Relaxed structures from a DFT study of Sb on Zn's site in ZnS (F-43m)

They can include metastable forms and reference structures, such as a clean host or a free molecule. Learned potentials proposed many of the starting structures, and made any amorphous part.

A periodic cell (S27SbZn26, charge +3), relaxed in r2SCAN with forces of up to 0.29 eV/Å left:
54
Lattice="-8.0852 0 8.0852 0 8.0852 8.0852 -8.0852 8.0852 0" pbc="T T T"
Zn -2.796 2.798 0.099
Zn -5.31 5.311 0.098
Zn -5.385 2.699 2.7
Zn -2.703 5.38 2.703
Zn -2.786 0.103 2.788
Zn -0.102 2.798 2.797
Zn -7.981 5.303 2.784
Zn -5.297 7.986 2.789
S -4.04 4.028 4.045
S -6.738 6.737 4.063
S -9.421 9.419 4.061
Zn -5.294 0.105 5.294
Zn -7.984 2.798 5.288
Zn -0.1 5.307 5.307
Zn -2.793 7.983 5.292
Zn -2.697 2.697 5.388
Zn -10.76 5.423 5.412
Zn -5.382 5.379 5.383
Zn -8.083 8.087 5.426
Zn -5.42 10.765 5.418
S -6.745 4.052 6.747
S -9.428 6.738 6.743
S -4.058 6.736 6.742
S -12.11 9.419 6.75
S -6.739 9.425 6.743
S -9.426 12.106 6.745
Zn -5.289 2.797 7.985
Zn -2.775 5.309 7.989
Sb -8.09 0.033 8.084
Zn -8.085 5.43 8.085
Zn -10.747 8.086 8.088
Zn -5.422 8.087 8.083
Zn -8.085 10.75 8.085
S -9.424 4.052 9.425
S -12.11 6.736 9.431
S -6.74 6.739 9.429
S -9.428 9.425 9.431
S -4.056 9.421 9.423
S -6.741 12.104 9.428
S -9.43 14.802 9.446
S -14.786 9.447 9.474
S -12.12 12.132 9.458
Zn -8.087 8.086 10.745
Zn -5.412 5.422 10.757
Zn -10.754 10.765 10.75
S -9.429 6.737 12.111
S -6.747 9.421 12.112
S -12.129 9.463 12.128
S -14.796 12.132 12.135
S -9.46 12.132 12.121
S -12.126 14.798 12.127
S -9.47 9.454 14.777
S -12.136 12.133 14.798
S -14.816 14.805 14.818

A periodic cell (S27SbZn26, charge +1), relaxed in r2SCAN with forces of up to 0.13 eV/Å left:
54
Lattice="-8.0852 0 8.0852 0 8.0852 8.0852 -8.0852 8.0852 0" pbc="T T T"
Zn -2.701 2.723 0.07
Sb -7.976 7.888 0.11
Zn -5.407 2.768 2.678
Zn -5.34 8.081 2.743
Zn -2.801 0.087 2.796
Zn -0.054 2.769 2.752
Zn -8.104 5.354 2.765
S -4.046 4.076 4.039
S -6.756 6.762 4.036
S -9.444 9.462 4.063
Zn -5.29 0.09 5.288
Zn -8.014 2.723 5.383
Zn -2.688 2.758 5.394
Zn -10.763 5.395 5.407
Zn -5.393 5.428 5.374
Zn -2.695 8.044 5.389
Zn -8.094 8.111 5.403
Zn -5.384 10.77 5.406
S -6.727 4.076 6.74
S -9.43 6.749 6.741
S -6.743 9.442 6.748
S -12.105 9.464 6.726
S -4.052 6.745 6.752
S -9.422 12.173 6.75
Zn -5.331 2.771 8.029
Zn -2.77 5.347 8.08
Zn -13.402 5.352 8.069
Zn -8.079 5.427 8.089
Zn -10.768 8.111 8.078
Zn -5.402 8.104 8.095
Zn -8.087 10.799 8.084
S -9.428 4.075 9.441
S -6.728 6.744 9.442
S -12.131 6.759 9.415
S -9.422 9.443 9.429
S -4.069 9.462 9.447
S -6.758 12.187 9.412
S -14.704 9.605 9.547
S -12.133 12.102 9.466
S -9.711 14.679 9.678
Zn -10.793 5.425 10.778
Zn -5.393 5.399 10.778
Zn -8.075 8.105 10.769
Zn -10.765 10.77 10.788
S -9.416 6.745 12.119
S -6.721 9.461 12.101
S -14.792 12.103 12.124
S -12.121 14.788 12.138
S -12.093 9.423 12.163
S -9.433 12.082 12.176
Zn -8.089 5.348 13.405
S -14.576 14.681 14.552
S -9.422 9.449 14.833
S -12.079 12.082 14.823

A periodic cell (S27SbZn26, charge -1), relaxed in r2SCAN with forces of up to 0.18 eV/Å left:
54
Lattice="-8.0852 0 8.0852 0 8.0852 8.0852 -8.0852 8.0852 0" pbc="T T T"
Zn -2.648 2.691 0.052
Zn -5.444 2.796 2.672
Zn -8.119 5.415 2.838
Zn -2.808 0.175 2.897
S -4.059 4.09 4.025
S -6.721 6.802 4.032
S -9.388 9.522 4.053
Zn -5.345 0.122 5.377
Zn -2.713 2.724 5.364
Zn -10.754 5.396 5.405
Zn -5.418 5.437 5.379
Zn -8.078 8.135 5.387
Zn -8.042 2.646 5.505
S -6.722 4.081 6.746
S -9.408 6.767 6.743
S -4.086 6.784 6.708
S -12.11 9.489 6.742
S -6.706 9.452 6.748
S -9.394 12.059 6.664
Zn -2.49 5.599 7.905
Zn -13.419 5.4 8.047
Zn -8.06 5.429 8.099
Zn -10.774 8.13 8.071
Zn -5.38 8.109 8.108
Zn -8.085 10.786 8.076
Zn -13.424 10.883 8.145
Sb -8.423 15.33 8.054
S -9.418 4.08 9.446
S -12.131 6.771 9.41
S -9.413 9.444 9.443
S -14.757 9.578 9.394
S -12.029 12.182 9.365
S -6.799 12.222 9.413
S -6.701 6.751 9.464
S -4.071 9.486 9.476
S -9.935 14.552 10.041
Zn -7.994 2.734 10.729
Zn -13.518 8.195 10.698
Zn -10.786 5.443 10.763
Zn -8.074 8.098 10.789
Zn -10.78 10.839 10.772
Zn -13.364 13.473 10.759
S -9.425 6.748 12.126
S -12.092 9.424 12.104
S -6.732 9.476 12.118
S -14.735 12.101 12.081
S -12.159 14.837 12.231
S -9.401 12.025 12.254
Zn -8.067 5.323 13.376
Zn -10.761 8.117 13.495
Zn -13.423 10.777 13.457
S -14.584 14.654 14.52
S -12.064 12.077 14.845
S -9.398 9.368 14.922

A periodic cell (S27SbZn26, charge -1, atomic moments summing to 1 μB), relaxed in r2SCAN with forces of up to 0.16 eV/Å left:
54
Lattice="-8.0852 0 8.0852 0 8.0852 8.0852 -8.0852 8.0852 0" pbc="T T T"
Zn -5.377 2.775 2.679
Zn -8.069 5.396 2.728
Zn -2.838 0.189 2.846
S -4.02 4.1 4.04
S -6.726 6.778 4.033
S -9.41 9.495 4.06
Zn -5.335 0.162 5.35
Zn -8.077 2.709 5.435
Zn -2.654 2.777 5.392
Zn -5.378 5.452 5.389
Zn -8.082 8.113 5.387
S -6.713 4.092 6.729
S -9.431 6.757 6.727
S -4.016 6.773 6.739
S -6.719 9.45 6.74
S -12.077 9.509 6.73
S -9.4 12.164 6.74
Zn -13.417 5.394 8.037
Zn -10.705 2.706 8.05
Zn -5.415 2.707 8.087
Zn -8.067 5.427 8.083
Zn -2.72 5.393 8.093
Zn -10.776 8.122 8.073
Zn -5.365 8.112 8.096
Zn -8.07 10.807 8.086
Sb -8.265 15.243 8.302
S -9.416 4.083 9.434
S -12.116 6.76 9.413
S -6.711 6.759 9.445
S -14.782 9.488 9.423
S -9.416 9.452 9.43
S -4.046 9.505 9.423
S -12.162 12.081 9.426
S -6.715 12.156 9.414
S -9.999 14.525 10.011
Zn -8.04 2.702 10.721
Zn -13.481 8.156 10.735
Zn -10.755 5.451 10.771
Zn -8.058 8.124 10.788
Zn -10.774 10.811 10.793
Zn -13.437 13.489 10.79
S -9.396 6.762 12.131
S -12.102 9.421 12.12
S -6.717 9.507 12.099
S -14.797 12.099 12.093
S -9.406 12.086 12.178
S -12.183 14.86 12.198
Zn -16.11 13.481 13.429
Zn -10.719 8.158 13.498
Zn -13.441 10.785 13.452
Zn -10.781 13.485 13.453
S -14.548 14.745 14.562
S -9.404 9.48 14.806
S -12.081 12.094 14.812

A periodic cell (S27SbZn26, charge -3), relaxed in r2SCAN with forces of up to 0.21 eV/Å left:
54
Lattice="-8.0852 0 8.0852 0 8.0852 8.0852 -8.0852 8.0852 0" pbc="T T T"
Zn -5.344 2.698 2.694
Zn -3.137 0.347 3.154
S -3.998 4.064 4.016
S -6.664 6.731 3.979
S -9.374 9.506 4.014
Zn -8.018 8.094 5.286
Zn -8.123 2.747 5.396
Zn -2.679 2.69 5.356
Zn -5.359 5.464 5.365
Zn -5.779 0.182 5.789
S -9.382 6.763 6.647
S -6.61 9.407 6.633
S -9.307 11.993 6.592
S -6.687 4.085 6.7
S -3.967 6.72 6.681
S -12.127 9.496 6.755
Zn -10.687 2.738 7.973
Zn -8.017 5.444 8.037
Zn -10.756 8.096 8.011
Zn -5.264 8.091 8.039
Zn -7.982 10.723 7.997
Zn -10.541 13.441 7.979
Zn -13.469 10.829 8.131
Sb -8.927 15.117 8.934
S -6.575 11.996 9.32
S -12.024 12.084 9.313
S -9.374 4.098 9.394
S -12.091 6.741 9.372
S -6.623 6.758 9.405
S -9.348 9.388 9.371
S -14.77 9.484 9.372
S -3.998 9.514 9.395
Zn -7.963 13.454 10.549
Zn -10.731 5.436 10.741
Zn -13.477 8.167 10.696
Zn -16.042 10.82 10.702
Zn -10.69 10.806 10.714
Zn -13.102 13.677 10.732
S -10.657 14.515 10.657
Zn -7.993 8.09 10.775
S -9.285 12.095 12.035
S -14.694 12.186 12.028
S -9.361 6.741 12.107
S -12.036 9.427 12.056
S -6.742 9.5 12.142
S -12.598 14.999 12.627
Zn -10.704 13.678 13.123
Zn -13.369 10.839 13.38
Zn -16.03 13.472 13.444
Zn -10.686 8.164 13.499
S -12.009 12.183 14.705
S -9.355 9.483 14.79
S -15.017 14.803 15.031
Zn -13.429 13.47 16.035

A periodic cell (S27SbZn26, charge -2, atomic moments summing to 0.6 μB), relaxed in r2SCAN with forces of up to 0.14 eV/Å left:
54
Lattice="-8.0852 0 8.0852 0 8.0852 8.0852 -8.0852 8.0852 0" pbc="T T T"
Zn -8.012 5.556 2.594
Zn -5.379 2.73 2.695
Zn -2.878 0.214 2.902
S -4.021 4.078 4.036
S -6.682 6.793 4.046
S -9.392 9.508 4.042
Zn -8.1 2.716 5.426
Zn -2.678 2.728 5.388
Zn -5.378 5.441 5.391
Zn -8.071 8.111 5.363
Zn -5.452 0.116 5.47
S -6.706 4.085 6.723
S -9.423 6.758 6.709
S -4.03 6.789 6.701
S -6.693 9.439 6.709
S -12.106 9.485 6.741
S -9.39 12.08 6.692
Zn -10.688 2.708 8.027
Zn -2.519 5.604 8.006
Zn -5.391 2.74 8.122
Zn -8.047 5.436 8.063
Zn -10.782 8.108 8.066
Zn -5.345 8.115 8.085
Zn -8.049 10.777 8.059
Sb -8.449 15.122 8.494
S -12.098 12.13 9.349
S -9.407 4.094 9.423
S -12.126 6.747 9.41
S -6.693 6.762 9.435
S -9.407 9.433 9.416
S -14.787 9.494 9.38
S -4.028 9.506 9.418
S -6.683 12.083 9.406
S -10.23 14.442 10.266
Zn -8.006 2.712 10.697
Zn -13.494 8.183 10.717
Zn -10.76 5.446 10.771
Zn -8.056 8.111 10.788
Zn -10.755 10.862 10.755
Zn -13.372 13.489 10.756
S -9.399 6.752 12.133
S -12.072 9.446 12.09
S -6.728 9.479 12.124
S -14.774 12.119 12.076
S -9.34 12.099 12.132
S -12.286 14.872 12.298
Zn -13.42 10.795 13.429
Zn -16.119 13.45 13.437
Zn -10.747 13.488 13.38
Zn -10.707 8.181 13.507
S -14.701 14.745 14.708
S -9.366 9.474 14.821
S -12.06 12.113 14.788
Zn -13.431 13.448 16.122

A periodic cell (S27SbZn26, atomic moments summing to 0.5 μB), relaxed in r2SCAN with forces of up to 0.12 eV/Å left:
54
Lattice="-8.0852 0 8.0852 0 8.0852 8.0852 -8.0852 8.0852 0" pbc="T T T"
Sb -7.71 7.543 0.364
Zn -5.412 2.766 2.665
Zn -2.812 0.115 2.76
Zn -8.104 5.371 2.757
S -4.052 4.094 4.024
S -6.758 6.776 4.04
S -9.454 9.481 4.048
Zn -5.318 0.118 5.267
Zn -8.113 2.682 5.43
Zn -2.692 2.782 5.386
Zn -5.399 5.444 5.376
Zn -8.103 8.123 5.389
S -6.749 4.085 6.708
S -9.443 6.76 6.722
S -4.051 6.777 6.727
S -12.115 9.481 6.711
S -6.749 9.458 6.73
S -9.424 12.2 6.74
Zn -10.732 2.681 8.049
Zn -5.377 2.775 8.015
Zn -13.402 5.366 8.061
Zn -8.09 5.425 8.072
Zn -2.787 5.386 8.069
Zn -10.774 8.125 8.062
Zn -5.398 8.118 8.082
Zn -8.093 10.812 8.071
S -9.454 4.085 9.414
S -12.124 6.776 9.406
S -6.741 6.759 9.423
S -9.433 9.46 9.417
S -4.069 9.492 9.416
S -12.152 12.109 9.438
S -6.761 12.18 9.403
S -14.71 9.619 9.536
S -9.762 14.648 9.718
Zn -8.148 2.773 10.785
Zn -10.786 5.445 10.764
Zn -5.404 5.405 10.763
Zn -13.443 8.108 10.806
Zn -8.081 8.119 10.766
Zn -10.783 10.792 10.786
S -9.436 6.776 12.114
S -6.746 9.493 12.094
S -14.814 12.108 12.099
S -12.138 14.816 12.112
S -12.097 9.431 12.152
S -9.437 12.093 12.164
Zn -8.094 5.388 13.381
Zn -10.725 8.147 13.523
Zn -13.464 10.79 13.467
Zn -10.784 13.484 13.464
S -14.526 14.649 14.49
S -12.083 12.092 14.81
S -9.375 9.421 14.875

A periodic cell (S27SbZn26, charge +2, atomic moments summing to 0.7 μB), relaxed in r2SCAN with forces of up to 0.16 eV/Å left:
54
Lattice="-8.0852 0 8.0852 0 8.0852 8.0852 -8.0852 8.0852 0" pbc="T T T"
Sb -8.063 8.073 0.023
Zn -2.76 2.776 0.08
Zn -5.315 5.334 0.066
Zn -5.38 2.715 2.705
Zn -2.771 0.078 2.779
Zn -0.065 2.78 2.777
Zn -8.018 5.334 2.769
Zn -5.319 8.026 2.767
S -4.036 4.055 4.048
S -6.735 6.745 4.061
S -9.425 9.436 4.06
Zn -5.306 0.079 5.315
Zn -8.004 2.777 5.326
Zn -0.052 5.336 5.329
Zn -2.746 8.028 5.339
Zn -2.695 2.717 5.39
Zn -10.756 5.415 5.414
Zn -5.382 5.397 5.395
Zn -8.077 8.103 5.418
Zn -5.397 10.775 5.412
S -9.424 6.749 6.746
S -4.041 6.743 6.748
S -12.11 9.436 6.746
S -6.732 9.44 6.75
S -9.426 12.13 6.744
S -6.737 4.058 6.752
Zn -5.309 2.78 8.02
Zn -2.757 5.335 8.034
Zn -8.078 5.432 8.093
Zn -10.753 8.102 8.094
Zn -5.402 8.096 8.087
Zn -8.083 10.781 8.088
S -9.418 4.056 9.433
S -12.11 6.744 9.436
S -6.728 6.747 9.441
S -9.421 9.44 9.439
S -4.048 9.436 9.436
S -6.733 12.127 9.437
S -14.725 9.537 9.531
S -12.118 12.129 9.459
S -9.537 14.734 9.551
Zn -10.775 5.397 10.787
Zn -5.397 5.415 10.773
Zn -8.083 8.096 10.766
Zn -10.758 10.776 10.773
S -9.422 6.744 12.129
S -12.117 9.445 12.138
S -6.735 9.435 12.122
S -14.796 12.13 12.138
S -9.439 12.129 12.136
S -12.118 14.802 12.138
S -14.705 14.735 14.718
S -9.493 9.517 14.762
S -12.119 12.129 14.815

A periodic cell (S27SbZn26, charge -1), relaxed in r2SCAN with forces of up to 0.14 eV/Å left:
54
Lattice="-8.0852 0 8.0852 0 8.0852 8.0852 -8.0852 8.0852 0" pbc="T T T"
Zn -2.653 2.654 0.053
Zn -8.144 5.381 2.811
Zn -2.825 0.141 2.856
S -4.08 4.066 4.027
S -6.755 6.769 4.022
S -9.424 9.481 4.048
Zn -5.343 0.109 5.347
Zn -0.038 5.329 5.328
Zn -2.73 2.697 5.365
Zn -5.436 5.422 5.375
Zn -8.107 8.102 5.382
Zn -2.699 8.077 5.414
Zn -8.069 2.641 5.491
S -6.736 4.056 6.743
S -9.443 6.735 6.737
S -4.105 6.748 6.724
S -6.739 9.423 6.745
S -12.135 9.468 6.741
S -9.436 12.032 6.691
Zn -2.596 5.497 7.964
Sb -8.399 15.281 7.969
Zn -8.089 5.397 8.087
Zn -10.801 8.102 8.068
Zn -5.418 8.075 8.105
Zn -13.477 10.828 8.148
Zn -8.107 10.755 8.083
S -9.442 4.058 9.447
S -12.158 6.752 9.412
S -9.441 9.413 9.444
S -14.811 9.531 9.402
S -12.087 12.135 9.386
S -6.811 12.197 9.399
S -6.734 6.713 9.464
S -4.102 9.459 9.46
S -9.916 14.556 9.96
Zn -8.032 2.703 10.733
Zn -13.548 8.174 10.703
Zn -10.813 5.42 10.757
Zn -8.092 8.075 10.787
Zn -10.814 10.793 10.777
Zn -5.463 10.86 10.751
Zn -13.419 13.442 10.782
S -9.453 6.725 12.113
S -12.124 9.396 12.117
S -6.755 9.46 12.113
S -14.795 12.076 12.094
S -9.434 12.009 12.232
S -12.156 14.811 12.199
Zn -13.458 10.761 13.455
Zn -10.791 13.446 13.489
S -14.532 14.6 14.461
S -12.075 12.03 14.846
S -9.413 9.345 14.897
Zn -13.428 13.464 16.128

A periodic cell (S27SbZn26, charge -1), relaxed in r2SCAN with forces of up to 0.13 eV/Å left:
54
Lattice="-8.0852 0 8.0852 0 8.0852 8.0852 -8.0852 8.0852 0" pbc="T T T"
Zn -2.788 0.144 2.798
Zn -8.134 5.393 2.767
S -4.066 4.076 4.017
S -6.759 6.771 4.014
S -9.427 9.487 4.04
Zn -5.283 0.145 5.299
Zn -2.723 2.71 5.361
Zn -5.425 5.432 5.363
Zn -0.08 5.425 5.408
Zn -8.107 8.111 5.373
Zn -8.053 2.665 5.462
S -6.728 4.072 6.736
S -9.438 6.747 6.733
S -4.078 6.745 6.719
S -6.739 9.429 6.739
S -12.127 9.488 6.744
S -9.459 12.048 6.716
Sb -8.321 15.279 7.853
Zn -13.396 5.393 8.034
Zn -2.688 5.415 8.014
Zn -10.709 2.666 8.116
Zn -5.416 2.734 8.146
Zn -8.085 5.41 8.086
Zn -10.796 8.111 8.065
Zn -5.398 8.088 8.087
Zn -8.099 10.771 8.074
S -9.434 4.071 9.443
S -6.721 6.733 9.449
S -12.154 6.772 9.414
S -9.433 9.43 9.434
S -14.832 9.539 9.423
S -4.082 9.477 9.435
S -12.132 12.119 9.429
S -6.79 12.209 9.377
S -9.864 14.591 9.843
Zn -10.806 5.432 10.746
Zn -13.547 8.187 10.709
Zn -5.441 10.877 10.73
Zn -8.023 2.735 10.757
Zn -8.084 8.088 10.773
Zn -10.805 10.787 10.784
Zn -13.454 13.461 10.813
S -9.454 6.749 12.092
S -12.132 9.414 12.127
S -6.734 9.476 12.088
S -14.834 12.12 12.135
S -12.108 14.829 12.148
S -9.422 12.035 12.202
Zn -10.767 8.096 13.491
Zn -13.475 10.789 13.454
Zn -10.779 13.461 13.473
S -14.412 14.598 14.397
S -12.052 12.037 14.831
S -9.383 9.364 14.874

A periodic cell (S27SbZn26, charge -2, atomic moments summing to 0.5 μB), relaxed in r2SCAN:
54
Lattice="-8.0852 0 8.0852 0 8.0852 8.0852 -8.0852 8.0852 0" pbc="T T T"
Zn -5.471 5.501 0.073
Zn -2.659 0.109 2.633
Zn -2.712 5.429 2.716
S -6.802 6.75 4.039
S -4.092 4.067 4.058
S -9.469 9.485 4.056
Zn -5.211 0.205 5.223
Zn -2.747 2.72 5.409
Zn -5.44 5.446 5.4
Zn -8.151 8.107 5.389
Zn -5.433 10.841 5.41
Zn -0.108 5.61 5.608
S -6.785 4.083 6.749
S -9.497 6.749 6.752
S -4.074 6.751 6.765
S -6.793 9.427 6.757
S -12.167 9.507 6.794
S -9.529 12.064 6.786
Sb -7.684 15.121 7.745
Zn -10.753 2.681 8.073
Zn -8.149 5.412 8.117
Zn -2.777 5.358 8.136
Zn -10.846 8.103 8.108
Zn -5.432 8.098 8.111
Zn -8.148 10.775 8.119
Zn -5.514 2.719 8.165
S -4.083 9.466 9.436
S -9.473 4.056 9.474
S -6.777 6.742 9.474
S -12.157 6.779 9.5
S -9.489 9.427 9.481
S -14.908 9.503 9.47
S -12.213 12.112 9.482
S -6.801 12.079 9.483
S -9.597 14.735 9.553
Zn -8.122 8.096 10.829
Zn -13.579 8.181 10.752
Zn -16.146 10.828 10.806
Zn -10.855 10.787 10.831
Zn -5.437 10.798 10.792
Zn -8.171 13.455 10.812
Zn -13.533 13.476 10.886
S -11.998 14.859 11.978
S -9.495 6.771 12.151
S -12.188 9.423 12.174
S -6.786 9.485 12.153
S -14.931 12.143 12.197
S -9.486 12.099 12.185
Zn -10.896 13.472 13.504
Zn -10.77 8.176 13.55
Zn -8.186 10.773 13.573
S -13.98 14.433 14.078
S -9.44 9.432 14.906
S -12.137 12.072 14.913

A periodic cell (S27SbZn26, charge -1), relaxed in r2SCAN:
54
Lattice="-8.0852 0 8.0852 0 8.0852 8.0852 -8.0852 8.0852 0" pbc="T T T"
Zn -5.397 5.433 0.082
Zn -5.363 2.718 2.722
Zn -8.001 5.434 2.684
Zn -2.794 0.156 2.781
S -4.018 4.087 4.067
S -6.716 6.766 4.085
S -9.435 9.491 4.081
Zn -5.303 0.156 5.289
Zn -8.149 2.749 5.418
Zn -2.648 2.8 5.439
Zn -5.366 5.441 5.426
Zn -8.088 8.108 5.397
S -6.739 4.086 6.732
S -9.45 6.752 6.72
S -12.09 9.49 6.736
S -6.734 9.451 6.733
S -4.021 6.79 6.754
S -9.382 12.222 6.789
Zn -10.756 2.751 8.025
Zn -5.46 2.681 8.053
Zn -8.09 5.431 8.082
Zn -2.776 5.411 8.127
Zn -10.772 8.107 8.083
Zn -5.38 8.129 8.102
Zn -8.077 10.781 8.094
Sb -7.843 15.305 8.316
S -9.438 4.086 9.434
S -6.733 6.765 9.437
S -14.867 9.384 9.386
S -9.437 9.45 9.438
S -4.041 9.5 9.425
S -12.205 12.059 9.42
S -12.086 6.766 9.456
S -6.715 12.056 9.455
S -9.837 14.605 9.854
Zn -8.116 2.68 10.71
Zn -10.744 5.442 10.805
Zn -5.395 5.393 10.778
Zn -13.49 8.111 10.767
Zn -8.068 8.128 10.792
Zn -10.786 10.817 10.802
S -12.124 9.435 12.131
S -6.747 9.501 12.131
S -14.836 12.058 12.053
S -9.422 12.136 12.13
S -12.149 14.848 12.104
S -9.418 6.79 12.151
Zn -8.045 5.412 13.397
Zn -10.81 13.482 13.442
Zn -10.712 8.205 13.545
Zn -13.453 10.817 13.47
S -14.392 14.597 14.411
S -9.425 9.552 14.837
S -12.122 12.137 14.831

A periodic cell (S64SbZn63, charge +3), relaxed in r2SCAN:
128
Lattice="-10.7802 0 10.7802 0 10.7802 10.7802 -10.7802 10.7802 0" pbc="T T T"
Zn -5.392 5.393 0.006
Zn -2.812 2.813 0.108
Zn -7.981 7.981 0.114
Zn -5.423 2.716 2.716
Zn -8.066 5.362 2.713
Zn -2.717 5.421 2.717
Zn -5.362 8.065 2.715
Zn -2.806 0.116 2.808
Zn -0.109 2.812 2.811
Zn -10.668 7.982 2.801
Zn -7.976 10.672 2.805
S -4.042 4.039 4.043
S -6.738 6.735 4.043
S -9.43 9.432 4.073
S -12.125 12.128 4.071
Zn -5.39 0.006 5.39
Zn -8.066 2.717 5.358
Zn -2.714 2.716 5.423
Zn -10.774 5.393 5.388
Zn -5.39 5.39 5.391
Zn -0.007 5.393 5.392
Zn -13.47 8.092 5.413
Zn -8.064 8.065 5.42
Zn -2.716 8.065 5.362
Zn -10.78 10.781 5.439
Zn -5.39 10.772 5.39
Zn -8.089 13.473 5.418
S -6.737 4.039 6.739
S -9.443 6.735 6.738
S -4.042 6.735 6.74
S -12.129 9.43 6.745
S -6.735 9.44 6.739
S -14.823 12.115 6.738
S -9.43 12.128 6.747
S -12.116 14.823 6.739
Zn -7.972 0.117 7.972
Zn -10.673 2.812 7.97
Zn -0.113 7.98 7.979
Zn -2.806 10.673 7.974
Zn -5.357 2.717 8.066
Zn -13.474 5.422 8.087
Zn -8.064 5.42 8.064
Zn -2.713 5.362 8.068
Zn -16.148 8.092 8.091
Zn -10.775 8.094 8.093
Zn -5.418 8.064 8.067
Zn -13.467 10.786 8.094
Zn -8.093 10.775 8.093
Zn -10.786 13.468 8.094
Zn -5.42 13.474 8.088
Zn -8.092 16.15 8.092
S -9.434 4.067 9.434
S -12.129 6.744 9.432
S -6.737 6.735 9.444
S -14.816 9.43 9.432
S -9.434 9.432 9.435
S -4.071 9.434 9.432
S -17.49 12.128 9.436
S -12.125 12.123 9.436
S -6.746 12.128 9.431
S -14.822 14.823 9.445
S -9.431 14.814 9.431
S -12.125 17.488 9.435
Zn -7.969 2.813 10.671
Zn -2.802 7.979 10.666
Sb -10.781 0.009 10.78
Zn -10.78 5.439 10.78
Zn -5.388 5.393 10.775
Zn -13.469 8.094 10.785
Zn -8.092 8.094 10.776
Zn -16.122 10.782 10.781
Zn -10.78 10.78 10.781
Zn -5.438 10.782 10.78
Zn -13.467 13.468 10.775
Zn -8.094 13.469 10.786
Zn -10.78 16.123 10.781
S -12.128 4.067 12.127
S -14.823 6.735 12.118
S -9.431 6.744 12.13
S -17.489 9.433 12.13
S -12.127 9.432 12.127
S -6.745 9.43 12.13
S -14.815 12.128 12.13
S -9.435 12.124 12.126
S -4.069 12.128 12.126
S -17.512 14.828 12.149
S -12.129 14.814 12.13
S -6.737 14.822 12.117
S -14.821 17.518 12.143
S -9.434 17.487 12.128
S -20.175 12.158 12.168
S -12.154 20.179 12.153
Zn -8.088 5.421 13.473
Zn -10.786 8.094 13.468
Zn -5.413 8.092 13.47
Zn -13.468 10.775 13.468
Zn -8.094 10.786 13.467
Zn -16.143 13.473 13.472
Zn -10.775 13.469 13.467
Zn -13.469 16.149 13.47
S -12.118 6.736 14.824
S -14.823 9.44 14.824
S -9.432 9.43 14.816
S -17.515 12.144 14.827
S -12.13 12.128 14.815
S -6.738 12.115 14.824
S -20.192 14.827 14.83
S -14.824 14.827 14.823
S -9.444 14.823 14.822
S -17.515 17.52 14.826
S -12.141 17.519 14.821
S -14.823 20.196 14.824
Zn -8.091 8.092 16.148
Zn -10.781 10.781 16.122
Zn -13.473 13.474 16.141
Zn -16.171 16.174 16.17
S -12.129 9.434 17.49
S -14.827 12.146 17.514
S -9.436 12.128 17.491
S -17.518 14.827 17.517
S -12.149 14.828 17.512
S -20.199 17.518 17.52
S -14.826 17.52 17.515
S -17.517 20.196 17.517
S -12.166 12.16 20.173
S -14.829 14.828 20.191
S -17.52 17.519 20.2
S -20.186 20.179 20.188
